Computed values

| formula | symmetry | system | measured | functional | remark | work function [eV] |
|---|---|---|---|---|---|---|
| HfMoP2 | Imm2 | (010) slab, 6.8 Å thick film | - | PBEsol | - | 4.74 |
| TiCrC2 | R-3m | (11-20) slab, 7.3 Å thick film | - | r²SCAN+rVV10 | - | 4.44 |
| MnBi2Te4 | - | neutral Mn vacancy in a sheet, supercell of 28 atoms at an in-plane biaxial strain of +0.8% | - | PBEsol | - | 4.77 |
| NbAs2 | C2/m | (100) slab, 8.2 Å thick film | - | PBEsol | - | 4.65 |
| FeCo4 | I4/mmm | (110) slab, 7.1 Å thick film | - | PBE | - | 4.53 |
| NiAs-type SnCu | - | (10-10) slab, 14.3 Å thick film | - | LDA | - | 4.39 |
| GeSc2SeTe3 | - | isolated sheet | - | LDA | doubtful | 5.75 |
| bct Sn | I4/mmm | (110) slab, 20.1 Å thick film | Sn (hexagonal): work function = 4.38 eV (photoelectric effect) | PBE | - | 3.99 |
| V2HfSi | Fm-3m | (110) slab, 6.5 Å thick film | - | PBE | doubtful | 3.85 |
| graphite (C) | P63/mmc | isolated sheet, thickness of 4 layers | C (graphene, P63/mmc): work function = 4.5 eV (monolayer, UPS) | r²SCAN+rVV10 | doubtful | 4.36 |
| ZrSeTe | P3m1 | isolated sheet, 1L nanosheet | - | r²SCAN | - | 4.96 |
| LaAg2 | Imma | (110) slab, 6.0 Å thick film | - | PBEsol | - | 3.37 |
| NiPt | - | (100) slab, thickness ≈ 9 Å, indexed as {111} in the underlying cubic cell, Cu substituted for the outermost Pt | - | PBE | - | 4.87 |
| W3Ni | Pm-3m | (111) slab, 8.9 Å thick film | - | PBE | - | 5.00 |
| BaFe2PAs | I4mm | (100) slab, 7.7 Å thick film | - | PBEsol | doubtful | 3.85 |
| CoAg | - | (11-20) slab, thickness ≈ 8 Å, indexed as {110} in the underlying cubic cell, Rh substituted for the outermost Ag | - | PBE | - | 4.47 |